DFT results

Task: estimate the rev-vdW-DF2 result for L12 lanthanum tristannide in Pm-3m, No. 221.
Answer: avg. Fermi velocity v$_{F}$ 6.189 10⁵ m/s, isotropic shear modulus μ (Hill approximation) 23.35 GPa, E$_{Hill}$ 61.11 GPa, elastic constant C$_{11}$ 73.14 GPa, elastic constant C$_{12}$ 43.33 GPa and elastic constant C$_{44}$ 31.54 GPa
In experiments on it, the Young's modulus is 64 GPa (nanoindentation), the C11 is 70.5 GPa (295 K, inelastic neutron scattering), the C12 is 42 GPa (295 K, inelastic neutron scattering) and the C44 is 33.5 GPa (295 K, inelastic neutron scattering).

Task: estimate the GGA-PBE result for TaNbMn2Ru4 in R-3m (-2% biaxial strain in the (0001) plane).
Answer: atomic volume 14.5 Å^3/atom

Task: estimate the GGA-PBEsol result for Cd$_{2}$AsF in R-3m, No. 166 (at 10 gigapascals).
Answer: density of electronic states g(E) within roughly 0.2 eV on either side of the Fermi level 0.058 states/eV per atom

Q: What does GGA-PBEsol give for In$_{3}$Al$_{5}$N$_{8}$ in P3m1, No. 156 (under +2.25% shear between [1-100] and [0001])?
A: The mean NN distance is 1.940 Å, the min. Al–1NN distance is 1.872 Å and the longest Al bond length in the first coordination shell is 1.968 Å.

Q: What does GGA-PBEsol give for zinc-blende BP in F-43m?
A: The average electronic part of the relative permittivity is 9.336.
Experimentally, BP (F-43m) has an electronic permittivity of 7.8 (300 K).

Q: What does MACE-MPA-0 (machine-learned potential) give for WC-type niobium(III) nitride (ε$_{biax}$ = -2.4% in the (0001) plane)?
A: The lowest zone-center optical phonon frequency (negative if imaginary) is 538.2 1/cm.

Task: estimate the GGA-PBEsol result for Ba$_{2}$ScTaO$_{6}$ in Pmm2, No. 25 (ε$_{biax}$ = -1% in the (010) plane) (remark: doubtful).
Answer: theoretical bandgap energy 1.06 eV
In the lab, unstrained Ba2ScTaO6 (Fm-3m) shows a band gap of 4.66 eV (powder, diffuse reflectance).

Task: estimate the MACE-MPA-0 (machine-learned potential) result for YScN$_{2}$ in P3m1, No. 156.
Answer: bulk elastic modulus 185 GPa

Q: What does GGA-PBEsol give for TiSi$_{2}$O$_{6}$ in C222, No. 21 ([100] axis strained uniaxially by +1%)?
A: The atomic volume is 15.8 Å^3/atom.

Task: estimate the GGA-PBE result for Pb$_{2}$FeNbO$_{6}$ in Amm2, No. 38.
Answer: theoretical bandgap energy 0.00 eV
As measured, PbFe0.5Nb0.5O3 (perovskite, Cm) has a band gap of 2.67 eV (ceramic).

Q: What does r²SCAN give for Pb$_{2}$HgSn$_{2}$Te$_{5}$ in P4mm, No. 99 (at 4 gigapascals)?
A: The atomic volume is 29.4 Å^3/atom.

Task: estimate the GGA-PBEsol result for SiC3 in Imm2.
Answer: ρ 3.306 g/cc, mean NN distance 1.624 Å, unit-cell parameter a 2.778 Å, lattice constant b 9.424 Å, c 4.920 Å and mean distance d$_{avg}$ of the 4 nearest atoms from the Si site 1.872 Å

Task: estimate the GGA-PBE result for SnGe$_{2}$N$_{4}$ in Pm, No. 6 ([100] axis strained uniaxially by -0.75%).
Answer: atomic volume 13.9 Å^3/atom

Q: What does GGA-PBE give for SrZn$_{2}$Ge$_{2}$ in I4/mmm, No. 139 (ε$_{biax}$ = -2% in the (001) plane)?
A: The density of electronic states g(E) within roughly 0.2 eV on either side of the Fermi level is 0.320 states/eV per atom, the E(ε) − E(0) is 4.934 meV/atom and the direction-averaged in-plane stress σ$_{ip}$ (positive for tension) is -1.771 GPa.

Task: estimate the GGA-PBEsol result for MgSnCSe in R3m (-1.6% uniaxial strain along [11-20]).
Answer: atomic volume 21.5 Å^3/atom

Q: What does RPBE give for In$_{2}$GaN$_{3}$ in Imm2, No. 44?
A: The atomic volume is 15.2 Å^3/atom.

Task: estimate the DFT-LDA result for iron monoaluminide in Pm-3m, No. 221.
Answer: elastic constant C$_{12}$ 151.9 GPa, elastic constant C$_{44}$ 158.9 GPa, maximum site-projected spin moment 0.674 μB, Poisson's ratio from the Hill-averaged bulk and shear moduli 0.255, polycrystalline longitudinal elastic wave velocity v$_{l}$ 7.691 km/s and transverse sound velocity v$_{t}$ of the polycrystalline aggregate 4.409 km/s
When FeAl (Pm-3m) is measured, the ordered moment is 0 μB (for Fe).

Task: estimate the PBE+D3(BJ) result for lithium aluminum iodide in Pban, No. 50.
Answer: configurational energy (P-4m2 ordering taken as zero) -254.0 meV/atom

Q: What does rev-vdW-DF2 give for CrSe2 in P-3m1 (-0.75% biaxial strain in the (0001) plane)?
A: The unit-cell parameter a is 3.461 Å, the c is 5.673 Å, the ρ is 5.923 g/cc, the mean NN distance is 2.474 Å, the min. Se–1NN distance is 2.474 Å and the longest Se bond length in the first coordination shell is 2.474 Å.
Measurements on unstrained CrSe2 (octahedral coordination, P-3m1) find a = 3.399, c = 5.915 Å.

Task: estimate the r2SCAN+rVV10 result for Mn$_{3}$Ir in P6$_{3}$/mmc, No. 194.
Answer: theoretical bandgap energy 0.00 eV
Measurements on Mn3Ir (L12 (AuCu3 type), Pm-3m) find a band gap of 0 eV (metallic, no gap).

Task: estimate the PET-OMat-S+D3(BJ) (machine-learned potential) result for HfO2 in P42/nmc (at 6 GPa).
Answer: lowest zone-center optical phonon frequency (negative if imaginary) 111.5 1/cm

Task: estimate the GGA-PBE result for PdNi$_{3}$Si$_{2}$ in P-3m1, No. 164 (at 4.5 gigapascals).
Answer: density of electronic states g(E) within roughly 0.2 eV on either side of the Fermi level 0.541 states/eV per atom

Q: What does r²SCAN give for W$_{2}$CuPt in Pmm2, No. 25?
A: The ρ is 17.74 g/cc, the mean NN distance is 2.681 Å, the unit-cell parameter a is 2.707 Å, the lattice constant b is 4.423 Å, the c is 4.895 Å and the mean distance d$_{avg}$ of the 12 nearest atoms from the Cu site is 2.741 Å.

Task: estimate the HSE06@PBE result for HfZrO4 in Cmmm (+4.5% shear strain between [100] and [010]).
Answer: theoretical bandgap energy 5.55 eV

Task: estimate the GGA-PBEsol result for PbRuP$_{2}$ in R3m, No. 160 (at 4 gigapascals).
Answer: density of electronic states g(E) within roughly 0.2 eV on either side of the Fermi level 0.635 states/eV per atom and avg. Fermi velocity v$_{F}$ 4.705 10⁵ m/s

Q: What does PET-OMAD-S (machine-learned potential) give for Cu$_{2}$GaBTe$_{4}$ in I-4, No. 82?
A: The elastic constant C$_{44}$ is 39.05 GPa, the Poisson's ratio from the Hill-averaged bulk and shear moduli is 0.298, the polycrystalline longitudinal elastic wave velocity v$_{l}$ is 4.084 km/s, the transverse sound velocity v$_{t}$ of the polycrystalline aggregate is 2.191 km/s and the Debye characteristic temperature from elastic data is 252.3 K.

Q: What does GGA-PBE give for Hf$_{3}$Ti$_{2}$N$_{5}$ in R-3m, No. 166?
A: The unit-cell parameter a is 3.141 Å, the c is 38.21 Å, the ρ is 10.70 g/cc and the mean NN distance is 2.206 Å.

Q: What does PBE0 give for La$_{2}$RuTiO$_{6}$ in Fm-3m, No. 225 (at 5 gigapascals)?
A: The theoretical bandgap energy is 1.77 eV.

Task: estimate the GGA-PBEsol result for TiSiO4 in Cmmm.
Answer: effective mass of electrons 0.78 m0

Q: What does DFT-LDA give for ReSTe in P-6m2 (at 6 GPa)?
A: The density of electronic states g(E) within roughly 0.2 eV on either side of the Fermi level is 0.820 states/eV per atom and the maximum site-projected spin moment is 0.000 μB.

Task: estimate the optB86b-vdW result for Fe3Sn in P63/mmc.
Answer: net magnetization 1.63 μ_B/atom
In experiments on it, the net moment is 1.7 μB/atom (at 2 K, by SQUID magnetometry, on a single crystal).

Q: What does MS2 give for rutile iron difluoride in P4$_{2}$/mnm, No. 136?
A: The net magnetization is 0.00 μ_B/atom.
In experiments on FeF2 (amorphous), the saturation moment per atom is 1.3 μB (film, approximate; saturated at high field, below 21 K, magnetization).